* ordered Mg0.25Zn0.75S (P3m1): DFT (PBEsol) heat of formation -0.97 eV/atom
* 2H-TaS2: PBE+D3(BJ) heat of formation -1.17 eV/atom [lab value: formation enthalpy = -354 kJ/mol, or -1.223 eV/atom (powder, Kubaschewski's thermochemical tables)]
* Sn2HfSr3O9 (P4/mmm): DFT (PBE) heat of formation -2.58 eV/atom
* Al2PtCo2 (I4/mmm): DFT-LDA (remark: doubtful: it includes the strain energy of another functional's geometry) heat of formation -0.52 eV/atom